Crystal  Symmetry  Case  experimental value  Theory  Remark  Result
GeSi5  Imm2  +2% uniaxial strain along [001]  -  GFN1-xTB (tight binding)  without LO-TO splitting  highest phonon wavenumber at q = 0 (without LO–TO splitting) 434 cm^-1
ordered Ga0.75Al0.25As0.5Sb0.5  Pmm2  -  -  r2SCAN+D3(BJ)  -  calculated min. direct gap 0.535 eV
InGa2PBi2  I-4m2  -  -  HSE  -  calculated band gap 0.00 eV
AlB2-type B2V  -  -1% biaxial strain in the (0001) plane  -  GGA-PBE  -  lattice strain perpendicular to the (0001) planes 0.535 %
AgCu3O2  Cmce  +2% biaxial strain in the (001) plane  -  r2SCAN+D3(BJ)  -  directionally averaged hole effective mass (harmonic mean) 0.505 m₀
Ti2CrPt  Fm-3m  -  -  r²SCAN  -  K_0 201 GPa
CsCl-type AuCs  Pm-3m  -  volume = 38.60 Å³/atom (293 K, diffraction)  DFT-LDA  -  atomic volume 33.4 Å³ per atom
CdSb2Si  P4/mmm  -  -  rev-vdW-DF2  -  electronic density of states near the Fermi level (within about 0.2 eV) 0.466 states/eV per atom
GeSi13  R3m  +1% biaxial strain in the (0001) plane  -  PET-OMAD-S (machine-learned potential)  -  strain energy per atom 2.335 meV/atom; average in-plane normal stress (+ tensile, − compressive) 1.837 GPa
cubic BiRb3  -  -  -  HSEsol  -  calculated band gap 0.49 eV
FeMnNi5Pd  P4/mmm  -  -  AM05  -  net magnetic moment μ 1.20 μ_B/atom
SSe3Te2Zn6  P3m1  -  -  Stillinger-Weber (force field)  -  K_0 84 GPa
C2NTaTi2  P-3m1  -  -  TPSS  -  electronic density of states near the Fermi level (within about 0.2 eV) 0.348 states/eV per atom
HORb  Cmcm  +3% shear strain between [010] and [001]  -  GGA-PBE  -  strain energy per atom 0.085 meV/atom; tangential stress 0.046 GPa
ZnSiO3  R32  +4.5% uniaxial strain along [11-20]  -  GGA-PBEsol  -  directionally averaged hole effective mass (harmonic mean) 1.226 m₀; strain energy per atom 10.63 meV/atom; stress along the uniaxial loading direction (positive for tension) 8.682 GPa
ordered Cd0.5Zn0.5S  R3m  -  -  Stillinger-Weber (force field)  -  atomic volume 22.2 Å³ per atom
ordered Cd0.5Zn0.5Te  R3m  -  -  GGA-PBE  -  energy per atom referenced to the P-4m2 structure 7.00 meV/atom
Al2Te3  R3  -  -  DFT-LDA  -  directionally averaged hole effective mass (harmonic mean) 0.424 m₀
GaSe2Tl  I222  +2% uniaxial strain along [010]  unstrained GaSe2Tl (C2/c): band gap = 1.93 eV (indirect)  HSE06@PBE  -  calculated band gap 0.94 eV
ordered Hf0.25Ti0.75Si  Pm  -  -  r²SCAN  -  atomic volume 15.3 Å³ per atom
Co3Cu2Ru  Pmmm  -  -  GGA-PBEsol  -  atomic volume 11.3 Å³ per atom
ordered Ba0.5Sr0.5ZrO3  P4/mmm  at 12 GPa  -  DFT-LDA  doubtful  directionally averaged hole effective mass (harmonic mean) 1.121 m₀
Al2LaO6Y  P4/mmm  at 3 GPa  -  HSE06@PBE  -  calculated band gap 4.92 eV
HfN2W  P-6m2  +2.4% biaxial strain in the (0001) plane, other dimensions held  -  GGA-PBE  -  mean nearest-neighbor separation 2.227 Å; minimum distance from W to its nearest neighbors 2.184 Å; d_max from W to its first coordination shell 2.184 Å
La2MgO6W  R-3  +2.4% biaxial strain in the (11-20) plane  -  PET-OMat-S (machine-learned potential)  -  atomic volume 13.3 Å³ per atom
NaCl-type CeSb  -  -1% biaxial strain in the (001) plane  -  SevenNet-0 (machine-learned potential)  -  atomic volume 31.8 Å³ per atom
ordered Hf0.5Zr0.5N  P-6m2  -  -  TPSS  doubtful  mean Fermi speed 4.726 10⁵ m/s
Fe2HfO6Pb  R3  -  -  PW91  -  net magnetic moment μ 0.00 μ_B/atom
NbO6Pb2Ti  P4/mmm  -  -  SevenNet-0 (machine-learned potential)  -  enthalpy of formation -2.14 eV/atom
Mg3PbS4  R3m  -  -  HSE  -  calculated band gap 2.25 eV
LuTaO4  P2/c  -1.5% uniaxial strain along [100]  LuTaO4 (M'-type fergusonite, P2/a, P2/c): a = 5.237, b = 5.424, c = 5.058 Å (ceramic, P2/a setting, powder XRD, on the paper's own axes); unstrained LuTaO4 (phase not stated): density = 9.75 g/cm³  GGA-PBE  doubtful: this method may have relaxed the cell to another structure than the given one  lattice parameter a 4.931 Å; lattice parameter b 5.807 Å; lattice parameter c 5.274 Å; ρ 9.246 g/cm3; mean nearest-neighbor separation 1.981 Å; minimum distance from O to its nearest neighbors 1.901 Å
AlCu  R-3m  -3% biaxial strain in the (0001) plane, other dimensions held  unstrained AlCu (C2/m): band gap = 0 eV (metallic, no gap)  r²SCAN  -  calculated band gap 0.00 eV